Relaxed structures from a DFT study of Cu on Ge's site in GeSe2 (I-42d)

They can include metastable forms and reference structures, such as a clean host or a free molecule. Learned potentials proposed many of the starting structures, and made any amorphous part.

A periodic cell (CuGe31Se64, net moment 1 μB), relaxed in r2SCAN+rVV10:
96
Lattice="0 -11.5864 -9.6418 -11.5864 0 -9.6418 11.5864 0 -9.6418" pbc="T T T"
Se -1.453 -10.156 -25.396
Se -4.311 -10.15 -22.937
Se 1.438 -10.133 -22.929
Se -1.456 -7.25 -22.935
Ge 2.875 -11.585 -21.725
Ge 8.643 -11.546 -21.686
Ge 2.878 -5.791 -21.705
Se -1.454 -10.158 -20.508
Se -7.232 -10.145 -20.506
Se 4.32 -10.145 -20.518
Se -4.361 -7.225 -20.519
Se 1.437 -7.246 -20.519
Se -1.443 -4.364 -20.529
Ge -0.01 -5.808 -19.311
Ge 5.779 -5.808 -19.298
Se -10.194 -10.184 -18.262
Se -1.445 -1.416 -18.253
Se 7.196 -10.166 -18.077
Se -4.358 -10.132 -18.107
Se 1.43 -10.143 -18.097
Se -1.453 -7.257 -18.111
Se 4.34 -7.257 -18.092
Se -7.248 -7.227 -18.11
Se 1.418 -4.357 -18.11
Se -4.371 -4.334 -18.114
Ge -0.046 -2.845 -17.005
Ge -5.817 -8.693 -16.919
Ge -0.016 -8.698 -16.894
Ge 5.77 -8.702 -16.873
Se 1.423 -1.442 -15.763
Se -7.291 -10.133 -15.736
Se -1.464 -10.142 -15.698
Se 4.322 -10.139 -15.664
Se -10.18 -7.285 -15.738
Se -4.371 -7.261 -15.701
Se 1.424 -7.267 -15.674
Se 7.238 -7.268 -15.686
Se -7.247 -4.327 -15.681
Se -1.453 -4.311 -15.749
Se 4.317 -4.333 -15.703
Se -4.335 -1.46 -15.701
Ge -8.725 -8.69 -14.514
Ge -2.939 -8.723 -14.501
Ge 2.86 -8.715 -14.461
Ge 8.716 -8.711 -14.515
Ge -2.889 -2.91 -14.498
Ge 2.847 -2.883 -14.529
Se -4.398 -10.173 -13.34
Se -1.482 -7.315 -13.25
Se 4.304 -7.252 -13.278
Se -7.29 -7.228 -13.31
Se -4.328 -4.372 -13.297
Se 1.427 -4.34 -13.304
Se 7.257 -4.34 -13.286
Se -1.455 -1.468 -13.282
Se -7.243 -1.432 -13.286
Se 4.292 -1.441 -13.317
Se 1.44 -10.163 -13.23
Se -10.137 -4.301 -13.243
Ge -2.906 -5.82 -12.068
Ge 2.873 -5.783 -12.092
Ge 8.684 -5.803 -12.087
Ge -2.89 -0.016 -12.077
Ge -8.698 -0.029 -12.022
Se -4.366 -7.25 -10.865
Se 1.417 -7.225 -10.892
Se -7.249 -4.359 -10.861
Se -1.472 -4.364 -10.876
Se 4.32 -4.347 -10.883
Se -4.342 -1.449 -10.87
Se 1.442 -1.444 -10.87
Se 7.199 -1.444 -10.875
Se -1.638 -10.109 -10.729
Se -10.018 -1.446 -10.704
Cu -0.051 -11.579 -9.889
Ge -0.014 -5.79 -9.665
Ge 5.775 -5.78 -9.678
Ge -5.787 -0.004 -9.668
Ge -0.004 -0.007 -9.661
Ge 5.756 -0.006 -9.667
Se -1.45 -7.227 -8.458
Se -4.36 -4.365 -8.454
Se 1.433 -4.343 -8.467
Se -1.438 -1.461 -8.459
Se -7.222 -1.446 -8.448
Se 4.325 -1.449 -8.447
Ge 0.008 -8.749 -7.36
Ge 5.781 -2.891 -7.257
Ge -5.79 -2.908 -7.246
Ge 0 -2.903 -7.246
Se -1.446 -4.331 -6.028
Se -4.342 -1.464 -6.047
Se 1.436 -1.456 -6.039
Ge -2.882 -2.877 -4.826
Ge 2.901 -2.875 -4.832
Se -1.48 -1.414 -3.593

A periodic cell (CuGe15Se32, net moment 1 μB), relaxed in r2SCAN+rVV10:
48
Lattice="-11.5864 0 0 0 -11.5864 0 -5.7932 -5.7932 9.6418" pbc="T T T"
Ge -5.835 -11.573 0.033
Cu -11.565 -11.534 0.169
Se -1.444 -1.565 1.003
Se -10.096 -9.976 1.1
Se -7.274 -7.245 1.208
Se -1.452 -7.246 1.187
Se -10.166 -4.379 1.209
Se -4.405 -4.346 1.198
Se -7.279 -1.425 1.244
Se -4.386 -10.158 1.265
Ge -11.642 -2.895 2.347
Ge -11.568 -8.688 2.379
Ge -5.824 -8.667 2.432
Ge -5.826 -2.887 2.415
Se -10.176 -13.055 3.562
Se -4.289 -13.046 3.552
Se -13.042 -10.121 3.582
Se -4.358 -7.227 3.611
Se -13.028 -4.359 3.624
Se -7.262 -4.329 3.623
Se -7.288 -10.071 3.664
Se -10.234 -7.221 3.706
Ge -2.883 -8.666 4.797
Ge -8.751 -2.898 4.808
Ge -2.902 -2.928 4.813
Ge -8.741 -8.644 4.888
Se -7.29 -13.069 6.024
Se -13.075 -13.027 6.016
Se -10.165 -10.163 6.038
Se -4.339 -10.087 6.018
Se -13.062 -7.218 6.046
Se -10.158 -4.361 6.036
Se -4.346 -4.349 6.046
Se -7.294 -7.222 6.106
Ge -14.511 -11.573 7.219
Ge -8.719 -11.609 7.235
Ge -14.535 -5.811 7.311
Ge -8.693 -5.726 7.333
Se -13.041 -15.929 8.439
Se -15.98 -13.021 8.381
Se -10.172 -13.041 8.45
Se -13.061 -10.14 8.432
Se -7.273 -10.148 8.411
Se -10.172 -7.202 8.469
Se -7.227 -15.934 8.552
Se -15.967 -7.202 8.568
Ge -11.63 -11.59 9.639
Ge -5.818 -11.58 9.619

A periodic cell (CuGe15Se32, net moment 1 μB), relaxed in r2SCAN+rVV10:
48
Lattice="-11.5864 0 0 0 -11.5864 0 -5.7932 -5.7932 9.6418" pbc="T T T"
Ge -5.79 -11.568 0.001
Cu -11.642 -11.665 0.323
Se -10.192 -10.046 1.132
Se -4.353 -4.365 1.128
Se -1.521 -1.664 1.137
Se -4.343 -10.153 1.24
Se -7.23 -7.259 1.16
Se -1.475 -7.26 1.201
Se -10.174 -4.396 1.205
Se -7.21 -1.42 1.238
Ge -11.593 -8.689 2.427
Ge -5.79 -8.667 2.403
Ge -11.656 -2.996 2.431
Ge -5.75 -2.9 2.366
Se -10.161 -13.098 3.549
Se -4.124 -13.116 3.484
Se -7.301 -10.048 3.605
Se -4.344 -7.233 3.613
Se -7.164 -4.325 3.616
Se -13.034 -10.118 3.671
Se -10.222 -7.193 3.682
Se -12.957 -4.475 3.774
Ge -2.932 -8.686 4.849
Ge -8.684 -2.904 4.785
Ge -8.702 -8.591 4.864
Ge -14.452 -3.013 4.883
Se -13.056 -13.056 6.037
Se -7.234 -13.041 5.97
Se -4.387 -10.155 6.016
Se -10.121 -10.13 5.995
Se -10.059 -4.38 6.032
Se -7.213 -7.233 6.113
Se -4.398 -4.343 6.111
Se -13.155 -7.25 6.152
Ge -14.522 -11.612 7.218
Ge -8.669 -11.579 7.174
Ge -8.602 -5.732 7.347
Ge -14.604 -5.813 7.401
Se -15.949 -13.07 8.417
Se -10.116 -13.025 8.374
Se -13.068 -10.167 8.419
Se -7.209 -10.166 8.397
Se -10.146 -7.201 8.418
Se -13.055 -15.933 8.46
Se -7.157 -15.968 8.619
Se -16.023 -7.225 8.646
Ge -11.594 -11.607 9.587
Ge -5.806 -11.633 9.629

A periodic cell (CuGe31Se64, net moment 1 μB), relaxed in r2SCAN+rVV10:
96
Lattice="0 -11.5864 -9.6418 -11.5864 0 -9.6418 11.5864 0 -9.6418" pbc="T T T"
Se -1.414 -10.156 -25.347
Ge -2.863 -8.736 -24.117
Ge 2.878 -8.671 -24.096
Se -4.31 -10.161 -22.894
Se 1.461 -10.138 -22.887
Se -1.45 -7.269 -22.905
Ge 2.9 -11.584 -21.682
Ge -2.886 -5.82 -21.697
Ge 2.905 -5.802 -21.663
Ge 8.738 -11.577 -21.564
Se -7.2 -10.159 -20.477
Se -1.443 -10.161 -20.475
Se 4.34 -10.154 -20.459
Se 1.461 -7.264 -20.486
Se -4.343 -7.244 -20.486
Se -1.417 -4.391 -20.503
Ge -5.782 -5.796 -19.278
Ge 0.014 -5.832 -19.274
Ge 5.795 -5.812 -19.24
Cu 0.007 -0.022 -19.077
Se -10.126 -10.001 -18.239
Se -1.454 -1.613 -18.223
Se -4.339 -10.14 -18.055
Se 1.441 -10.142 -18.06
Se -1.431 -7.264 -18.059
Se -7.22 -7.233 -18.063
Se -4.342 -4.359 -18.066
Se 1.448 -4.387 -18.065
Se 7.222 -10.176 -18.029
Se 4.352 -7.26 -18.037
Ge -11.55 -8.701 -16.906
Ge -5.794 -8.7 -16.866
Ge -5.772 -2.905 -16.859
Ge -0.027 -2.926 -16.902
Ge -0.003 -8.713 -16.841
Ge 5.783 -8.716 -16.83
Ge 5.805 -2.901 -16.834
Se -7.301 -10.126 -15.703
Se -4.283 -1.484 -15.669
Se 1.415 -1.467 -15.696
Se -1.451 -10.153 -15.639
Se 4.337 -10.162 -15.626
Se -4.354 -7.283 -15.619
Se 1.441 -7.291 -15.612
Se 7.251 -7.285 -15.643
Se -10.17 -7.234 -15.629
Se -1.413 -4.384 -15.623
Se -7.213 -4.329 -15.625
Se 4.339 -4.33 -15.642
Ge 2.871 -2.881 -14.468
Ge -2.897 -8.724 -14.418
Ge 2.882 -8.741 -14.403
Ge -8.665 -2.883 -14.425
Ge -2.865 -2.942 -14.436
Ge 8.717 -2.868 -14.414
Se -7.249 -7.238 -13.251
Se 4.321 -1.444 -13.264
Se -4.305 -10.161 -13.179
Se 1.452 -10.167 -13.158
Se -1.454 -7.287 -13.19
Se 4.325 -7.258 -13.241
Se -4.322 -4.368 -13.22
Se -10.113 -4.327 -13.213
Se 1.46 -4.343 -13.249
Se 7.276 -4.348 -13.247
Se -1.445 -1.471 -13.236
Se -7.252 -1.441 -13.198
Ge -2.892 -5.814 -11.997
Ge 2.904 -5.787 -12.044
Ge -2.885 -0.022 -12.034
Ge -8.712 -0.045 -11.928
Se -4.343 -7.256 -10.798
Se 1.442 -7.216 -10.842
Se -7.236 -4.369 -10.804
Se -1.45 -4.351 -10.819
Se 4.359 -4.353 -10.842
Se -4.325 -1.458 -10.816
Se 7.209 -1.454 -10.841
Se 1.46 -1.442 -10.833
Se -1.437 -10.176 -10.656
Se -10.139 -1.437 -10.676
Ge 0.011 -5.778 -9.613
Ge -5.769 -0.007 -9.619
Ge 0.011 -0.006 -9.628
Ge 5.784 -0.018 -9.618
Se -1.432 -7.215 -8.404
Se -4.352 -4.356 -8.4
Se 1.455 -4.333 -8.412
Se -1.419 -1.452 -8.412
Se 4.356 -1.462 -8.4
Se -7.213 -1.431 -8.389
Ge 0.024 -2.886 -7.196
Se -1.426 -4.314 -5.982
Se -4.332 -1.453 -5.993
Se 1.467 -1.447 -5.986
Se -1.433 -1.445 -3.531

A periodic cell (CuGe15Se32, charge +2, net moment 1 μB), relaxed in r2SCAN+rVV10 with forces of up to 0.12 eV/Å left:
48
Lattice="-11.5864 0 0 0 -11.5864 0 -5.7932 -5.7932 9.6418" pbc="T T T"
Ge -5.907 -0.015 0.014
Ge -5.786 -5.823 0.212
Ge -11.562 -5.736 0.188
Se -0.777 -0.786 0.931
Se -10.584 -10.781 1.047
Se -4.424 -10.141 1.131
Se -1.369 -7.369 1.225
Se -7.299 -7.268 1.349
Se -7.335 -1.423 1.258
Se -10.078 -4.299 1.354
Se -4.405 -4.278 1.37
Ge -11.616 -8.998 2.332
Ge -11.418 -2.616 2.384
Ge -5.814 -8.754 2.46
Ge -5.873 -2.795 2.51
Se -13.055 -3.978 3.407
Se -10.046 -7.63 3.458
Se -4.384 -7.184 3.543
Se -13.214 -10.254 3.591
Se -4.406 -12.881 3.652
Se -7.278 -4.241 3.749
Se -10.054 -12.842 3.759
Se -7.001 -10.275 3.85
Ge -14.319 -8.457 4.619
Ge -2.92 -14.301 4.806
Ge -8.777 -14.427 4.945
Ge -8.62 -8.912 4.9
Se -12.745 -7.021 5.6
Se -4.286 -4.353 5.89
Se -10.383 -4.278 5.915
Se -7.422 -7.093 5.97
Se -13.101 -12.853 6.08
Se -10.095 -10.227 6.184
Se -7.288 -13.211 6.357
Se -4.179 -9.525 6.393
Ge -14.313 -5.836 6.9
Ge -8.956 -5.659 7.167
Ge -8.678 -11.618 7.473
Ge -14.423 -11.469 7.464
Se -15.577 -7.714 7.997
Cu -6.163 -6.751 8.137
Se -7.175 -16.174 8.25
Se -10.216 -7.201 8.449
Se -13.299 -16.039 8.507
Se -15.972 -12.912 8.473
Se -12.897 -10.099 8.601
Se -7.24 -10.101 8.64
Se -10.106 -13.05 8.687

A periodic cell (CuGe31Se64, charge +2, net moment 1 μB), relaxed in r2SCAN+rVV10:
96
Lattice="0 -11.5864 -9.6418 -11.5864 0 -9.6418 11.5864 0 -9.6418" pbc="T T T"
Ge -0.199 -8.901 -26.487
Se -1.607 -10.193 -25.109
Ge 2.783 -8.689 -24.108
Ge -3.016 -8.669 -23.981
Se -4.439 -10.148 -22.784
Se 1.416 -10.092 -22.79
Se -1.496 -7.254 -22.821
Ge 2.89 -11.577 -21.648
Ge -2.896 -5.787 -21.598
Se 4.329 -10.095 -20.488
Se 1.408 -7.101 -20.502
Se -1.536 -10.188 -20.426
Se -4.32 -7.253 -20.417
Se -1.438 -4.281 -20.425
Se -7.555 -10.369 -20.303
Ge 5.812 -11.508 -19.301
Ge -5.835 -5.844 -19.267
Ge 0.015 -5.683 -19.186
Se -0.747 -0.777 -18.212
Se -4.45 -10.184 -18.082
Se 1.404 -10.092 -18.132
Se 7.259 -10.07 -18.098
Se -7.306 -7.292 -18.101
Se 4.369 -7.184 -18.089
Se -4.369 -4.382 -18.107
Se -10.616 -10.712 -17.987
Se -1.421 -7.167 -18.047
Se 1.529 -4.255 -18.039
Ge -5.889 -8.737 -16.877
Ge -0.013 -8.677 -16.869
Ge 5.813 -8.633 -16.889
Ge 5.82 -2.999 -16.779
Ge 0.189 -2.696 -16.847
Se -1.412 -4.14 -15.875
Se -1.538 -10.115 -15.764
Se 4.341 -10.104 -15.779
Se -10.242 -7.408 -15.844
Se -7.249 -4.3 -15.776
Se -4.282 -1.406 -15.786
Se -4.444 -7.242 -15.74
Se -7.359 -10.144 -15.648
Se 1.417 -7.269 -15.611
Se 7.195 -7.212 -15.587
Se 4.391 -4.429 -15.538
Se 1.604 -1.43 -15.458
Ge -2.982 -8.675 -14.549
Ge 2.908 -8.732 -14.494
Ge -2.875 -2.84 -14.522
Ge 8.763 -2.994 -14.409
Ge 2.964 -2.993 -14.309
Se -6.985 -1.328 -13.554
Se -7.434 -6.98 -13.455
Se -4.504 -10.091 -13.418
Se -4.294 -4.38 -13.408
Se 1.478 -10.272 -13.349
Se -1.494 -7.325 -13.289
Se 4.316 -7.354 -13.188
Se 1.452 -4.427 -13.19
Se 7.277 -4.333 -13.163
Se -1.487 -1.468 -13.188
Se 4.361 -1.459 -13.15
Se -10.049 -3.709 -12.934
Ge -3.047 -11.415 -12.148
Ge -2.908 -5.824 -12.109
Ge 2.851 -5.923 -11.994
Ge -2.969 -0.034 -12.005
Ge -8.666 -5.667 -11.931
Se -9.823 -2.009 -11.221
Se -1.336 -10.336 -10.999
Se -4.404 -7.251 -10.952
Se -4.44 -1.5 -10.851
Se 1.36 -7.368 -10.834
Se -1.474 -4.441 -10.835
Se 4.3 -4.439 -10.846
Se -7.121 -4.286 -10.826
Se 1.428 -1.436 -10.827
Se 7.28 -1.35 -10.846
Ge -0.083 -5.934 -9.623
Ge -5.722 -5.803 -9.637
Ge -5.865 -0.103 -9.586
Ge -0.036 -0.019 -9.622
Se -1.551 -7.412 -8.475
Se 1.389 -4.447 -8.483
Se 4.38 -1.417 -8.503
Se -4.3 -4.364 -8.408
Se -1.462 -1.488 -8.411
Se -7.236 -1.522 -8.281
Ge -0.005 -2.966 -7.272
Ge 5.837 -2.851 -7.326
Se 1.43 -1.401 -6.181
Se -4.262 -1.558 -5.998
Se -1.285 -4.413 -5.891
Ge 3.055 -2.663 -5.05
Se -1.512 -1.289 -3.649
Ge 3.022 -0.131 -2.653
Cu -0.362 -0.925 -1.361

A periodic cell (CuGe15Se32, charge +3), relaxed in HSE06 with forces of up to 0.10 eV/Å left:
48
Lattice="-11.5864 0 0 0 -11.5864 0 -5.7932 -5.7932 9.6418" pbc="T T T"
Ge -5.847 -11.53 0.038
Ge -11.492 -5.752 0.224
Ge -5.784 -5.784 0.292
Se -10.759 -10.786 0.802
Se -0.889 -0.827 0.837
Se -7.242 -1.415 1.222
Se -4.416 -10.125 1.257
Se -1.313 -7.308 1.316
Se -10.101 -4.185 1.304
Se -7.259 -7.255 1.425
Se -4.354 -4.265 1.4
Ge -11.599 -9.058 2.293
Ge -11.511 -2.554 2.308
Ge -5.814 -2.77 2.505
Ge -5.764 -8.693 2.552
Se -13.09 -3.924 3.395
Se -10.059 -7.668 3.453
Se -10.013 -12.807 3.569
Se -13.163 -10.296 3.573
Se -4.281 -7.173 3.606
Se -7.238 -4.271 3.658
Se -4.479 -12.89 3.812
Se -6.969 -10.154 3.983
Ge -14.221 -8.488 4.621
Ge -8.918 -2.976 4.644
Ge -2.943 -14.321 4.872
Ge -8.624 -8.811 4.967
Se -12.682 -7.061 5.64
Se -10.484 -4.392 5.618
Se -4.235 -4.43 5.939
Se -13.083 -12.902 6.114
Se -7.393 -7.015 6.079
Se -10.069 -10.231 6.199
Se -7.478 -13.515 6.422
Se -4.051 -9.553 6.385
Ge -14.282 -5.936 6.934
Ge -8.947 -5.427 7.04
Ge -14.362 -11.492 7.49
Ge -8.759 -11.615 7.563
Se -7.519 -15.282 7.982
Se -15.526 -7.817 8.002
Cu -6.435 -7.634 8.237
Se -13.276 -16.079 8.496
Se -15.931 -12.915 8.502
Se -9.973 -6.951 8.504
Se -7.198 -10.16 8.633
Se -12.898 -10.106 8.662
Se -10.112 -13.047 8.81

A periodic cell (CuGe15Se32, charge +2, net moment 1 μB), relaxed in HSE06:
48
Lattice="-11.5864 0 0 0 -11.5864 0 -5.7932 -5.7932 9.6418" pbc="T T T"
Ge -5.884 -0.019 0.008
Ge -5.773 -5.809 0.207
Ge -11.575 -5.745 0.182
Se -0.757 -0.781 0.98
Se -10.592 -10.776 1.077
Se -4.433 -10.134 1.135
Se -1.371 -7.375 1.212
Se -7.279 -7.255 1.332
Se -10.097 -4.289 1.321
Se -7.304 -1.415 1.26
Se -4.406 -4.274 1.367
Ge -11.615 -8.987 2.325
Ge -5.811 -8.74 2.446
Ge -11.407 -2.619 2.382
Ge -5.865 -2.798 2.509
Se -10.037 -7.638 3.439
Se -13.062 -3.953 3.387
Se -4.377 -7.192 3.541
Se -13.197 -10.233 3.586
Se -10.033 -12.865 3.736
Se -4.425 -12.894 3.677
Se -7.272 -4.229 3.74
Se -7.009 -10.254 3.816
Ge -14.31 -8.45 4.603
Ge -2.923 -14.305 4.803
Ge -8.764 -14.432 4.94
Ge -8.616 -8.901 4.874
Se -12.734 -7.034 5.583
Se -7.443 -7.091 5.938
Se -4.251 -4.378 5.885
Se -10.363 -4.275 5.913
Se -13.123 -12.841 6.066
Se -10.085 -10.201 6.163
Se -7.304 -13.184 6.327
Se -4.154 -9.48 6.397
Ge -14.29 -5.867 6.884
Ge -8.96 -5.678 7.151
Ge -8.685 -11.609 7.438
Ge -14.418 -11.454 7.457
Se -15.539 -7.734 8.008
Cu -6.188 -6.789 8.169
Se -7.199 -16.211 8.251
Se -10.237 -7.206 8.415
Se -13.299 -16.087 8.501
Se -15.973 -12.88 8.454
Se -12.905 -10.103 8.607
Se -7.252 -10.129 8.635
Se -10.113 -13.017 8.659

A periodic cell (CuGe15Se32, charge +1), relaxed in HSE06:
48
Lattice="-11.5864 0 0 0 -11.5864 0 -5.7932 -5.7932 9.6418" pbc="T T T"
Ge -5.851 -0.03 0.005
Ge -5.76 -5.789 0.209
Ge -11.613 -5.733 0.178
Se -0.781 -0.876 0.959
Se -10.625 -10.872 1.094
Se -4.433 -10.115 1.139
Se -1.393 -7.416 1.147
Se -7.268 -7.229 1.334
Se -7.27 -1.418 1.272
Se -10.159 -4.311 1.377
Se -4.399 -4.271 1.394
Ge -11.655 -9.048 2.267
Ge -11.459 -2.592 2.427
Ge -5.826 -8.737 2.453
Ge -5.856 -2.801 2.549
Se -10.09 -7.674 3.361
Se -13.031 -3.985 3.498
Se -13.24 -10.269 3.558
Se -4.383 -7.201 3.562
Se -9.986 -12.888 3.726
Se -4.398 -12.898 3.699
Se -7.057 -10.256 3.779
Se -7.243 -4.236 3.79
Ge -14.299 -8.466 4.595
Ge -2.928 -14.33 4.848
Ge -8.668 -8.885 4.833
Ge -8.754 -14.434 4.975
Se -12.724 -7.032 5.557
Se -7.476 -7.133 5.903
Se -4.258 -4.379 5.96
Se -10.329 -4.275 5.969
Se -13.127 -12.843 6.094
Se -10.139 -10.167 6.145
Se -7.323 -13.053 6.249
Se -4.129 -9.49 6.397
Ge -14.272 -5.887 6.892
Ge -8.867 -5.648 7.205
Ge -8.711 -11.55 7.412
Ge -14.41 -11.439 7.478
Se -15.538 -7.717 8.001
Cu -6.09 -6.741 8.003
Se -7.118 -16.176 8.209
Se -10.21 -7.199 8.412
Se -13.284 -16.105 8.512
Se -15.98 -12.856 8.461
Se -10.121 -12.989 8.629
Se -12.914 -10.077 8.641
Se -7.267 -10.09 8.628

A periodic cell (CuGe15Se32, net moment 1 μB), relaxed in HSE06:
48
Lattice="-11.5864 0 0 0 -11.5864 0 -5.7932 -5.7932 9.6418" pbc="T T T"
Ge -5.788 -11.585 0.026
Ge -11.584 -5.783 0.076
Ge -5.793 -5.794 0.092
Se -10.733 -10.859 1.218
Se -4.376 -10.131 1.238
Se -1.437 -7.344 1.156
Se -10.157 -4.273 1.224
Se -7.219 -1.449 1.226
Se -0.945 -0.873 1.231
Se -7.232 -7.257 1.267
Se -4.374 -4.343 1.296
Ge -11.734 -8.916 2.372
Ge -11.468 -2.7 2.423
Ge -5.82 -8.733 2.469
Ge -5.781 -2.841 2.47
Se -10.105 -7.539 3.357
Se -13.066 -4.1 3.419
Se -4.342 -12.95 3.629
Se -10.003 -12.995 3.724
Se -13.186 -10.191 3.695
Se -7.216 -10.219 3.667
Se -4.394 -7.291 3.679
Se -7.177 -4.286 3.704
Ge -14.473 -14.382 4.808
Ge -8.706 -8.794 4.808
Ge -8.688 -14.524 4.914
Ge -14.471 -8.632 4.897
Se -12.881 -7.152 5.8
Se -10.259 -4.412 5.846
Se -7.387 -7.215 5.951
Se -4.205 -4.358 5.977
Se -13.032 -13.017 6.083
Se -7.31 -13.028 6.124
Se -10.159 -10.141 6.088
Se -4.291 -10.087 6.143
Ge -14.297 -5.809 7.124
Ge -8.829 -5.758 7.168
Ge -14.451 -11.571 7.304
Ge -8.726 -11.565 7.315
Se -7.467 -15.863 8.281
Se -15.678 -7.272 8.253
Se -13.005 -15.941 8.463
Se -15.92 -12.986 8.503
Se -10.127 -13.01 8.537
Se -13.015 -10.155 8.521
Se -7.237 -10.152 8.511
Se -10.148 -7.226 8.475
Cu -5.728 -5.726 8.626

A periodic cell (CuGe15Se32, charge -1, net moment 2 μB), relaxed in HSE06 with forces of up to 0.11 eV/Å left:
48
Lattice="-11.5864 0 0 0 -11.5864 0 -5.7932 -5.7932 9.6418" pbc="T T T"
Ge -5.772 -11.582 0.007
Ge -5.791 -5.8 0.024
Ge -0.007 -5.801 0.008
Se -10.204 -10.246 1.144
Se -1.414 -1.347 1.108
Se -7.216 -7.261 1.219
Se -1.407 -7.258 1.218
Se -10.21 -4.333 1.218
Se -4.374 -4.345 1.228
Se -7.197 -1.443 1.218
Se -4.375 -10.147 1.259
Ge -11.545 -8.773 2.341
Ge -11.66 -2.807 2.322
Ge -5.782 -2.878 2.439
Ge -5.794 -8.695 2.453
Se -10.121 -13.041 3.529
Se -13.039 -10.135 3.582
Se -10.149 -7.314 3.588
Se -4.337 -7.273 3.646
Se -13.017 -4.281 3.595
Se -7.229 -4.31 3.627
Se -4.331 -13.062 3.658
Se -7.242 -10.118 3.659
Ge -14.423 -8.682 4.817
Ge -8.688 -8.672 4.841
Ge -14.477 -2.921 4.849
Ge -8.754 -2.907 4.78
Se -10.18 -4.404 5.902
Se -7.326 -13.085 6.037
Se -13.06 -13.035 6.046
Se -10.119 -10.142 6.027
Se -4.284 -10.104 6.044
Se -13.009 -7.187 5.954
Se -7.295 -7.222 6.069
Se -4.3 -4.357 6.077
Ge -14.479 -11.583 7.248
Ge -8.706 -11.591 7.238
Ge -8.719 -5.712 7.238
Ge -14.45 -5.833 7.27
Se -12.986 -15.954 8.43
Se -15.937 -13.013 8.432
Se -7.231 -10.174 8.418
Se -10.128 -7.206 8.433
Se -7.396 -15.89 8.495
Se -10.124 -13.017 8.475
Se -13.04 -10.167 8.478
Se -15.743 -7.225 8.568
Cu -5.816 -5.778 9.377

A periodic cell (CuGe15Se32, charge -2, net moment 1 μB), relaxed in HSE06:
48
Lattice="-11.5864 0 0 0 -11.5864 0 -5.7932 -5.7932 9.6418" pbc="T T T"
Ge -0.011 -5.803 -0.001
Se -10.131 -10.025 1.05
Se -1.492 -1.548 1.056
Se -4.385 -10.151 1.247
Se -7.221 -7.26 1.183
Se -1.416 -7.215 1.241
Se -10.213 -4.376 1.244
Se -4.374 -4.343 1.195
Se -7.201 -1.446 1.222
Ge -11.504 -8.724 2.322
Ge -11.713 -2.865 2.322
Ge -5.809 -8.696 2.43
Ge -5.783 -2.891 2.425
Se -10.159 -13.068 3.502
Se -13.02 -10.121 3.531
Se -4.341 -7.277 3.612
Se -7.239 -4.316 3.61
Se -4.327 -13.102 3.666
Se -7.264 -10.087 3.659
Se -10.191 -7.26 3.671
Se -12.995 -4.34 3.69
Ge -14.418 -8.693 4.774
Ge -8.758 -2.897 4.761
Ge -8.698 -8.63 4.855
Ge -14.485 -2.966 4.875
Se -10.129 -4.39 5.946
Se -7.316 -13.053 5.976
Se -13.076 -13.037 6.041
Se -10.111 -10.142 6.02
Se -4.291 -10.115 5.982
Se -13.052 -7.205 5.965
Se -7.286 -7.23 6.111
Se -4.317 -4.37 6.126
Ge -14.498 -11.571 7.221
Ge -8.693 -11.599 7.215
Ge -14.506 -5.892 7.326
Ge -8.662 -5.682 7.309
Se -12.995 -15.979 8.399
Se -15.932 -13.005 8.417
Se -7.235 -10.177 8.399
Se -10.158 -7.194 8.39
Se -10.12 -13.021 8.456
Se -13.05 -10.163 8.457
Se -7.331 -15.898 8.552
Se -15.799 -7.271 8.604
Ge -11.587 -11.592 9.638
Ge -11.577 -5.796 9.634
Cu -5.797 -5.806 9.628

A periodic cell (CuGe15Se32, charge -3), relaxed in HSE06:
48
Lattice="-11.5864 0 0 0 -11.5864 0 -5.7932 -5.7932 9.6418" pbc="T T T"
Ge -11.587 -5.798 0.038
Se -1.503 -1.488 1.146
Se -4.38 -10.157 1.22
Se -10.099 -10.069 1.17
Se -7.219 -7.269 1.173
Se -4.388 -4.33 1.188
Se -7.21 -1.445 1.181
Se -1.381 -7.231 1.272
Se -10.225 -4.346 1.268
Ge -11.749 -2.83 2.344
Ge -11.441 -8.73 2.365
Ge -5.798 -8.704 2.417
Ge -5.803 -2.878 2.416
Se -10.142 -13.058 3.501
Se -13.023 -10.114 3.528
Se -4.341 -7.283 3.607
Se -7.243 -4.313 3.608
Se -4.353 -13.099 3.666
Se -7.239 -10.086 3.664
Se -10.169 -7.233 3.731
Se -12.987 -4.339 3.723
Ge -14.418 -8.707 4.773
Ge -8.759 -2.881 4.764
Ge -8.674 -8.625 4.867
Ge -14.497 -2.966 4.868
Se -13.034 -7.204 5.903
Se -10.136 -4.386 5.913
Se -13.087 -13.029 6.033
Se -7.309 -13.025 5.967
Se -10.105 -10.135 6.028
Se -4.3 -10.14 5.971
Se -7.265 -7.245 6.128
Se -4.318 -4.355 6.125
Ge -14.511 -11.58 7.226
Ge -8.681 -11.585 7.222
Ge -14.521 -5.936 7.284
Ge -8.626 -5.632 7.28
Se -13.015 -16.001 8.367
Se -15.936 -13.012 8.44
Se -7.232 -10.178 8.434
Se -10.123 -7.165 8.37
Se -7.271 -15.877 8.457
Se -10.103 -13.019 8.463
Se -13.059 -10.163 8.455
Se -15.849 -7.277 8.494
Ge -11.589 -11.593 9.63
Cu -17.366 -5.793 9.639
Ge -11.576 -5.794 9.595
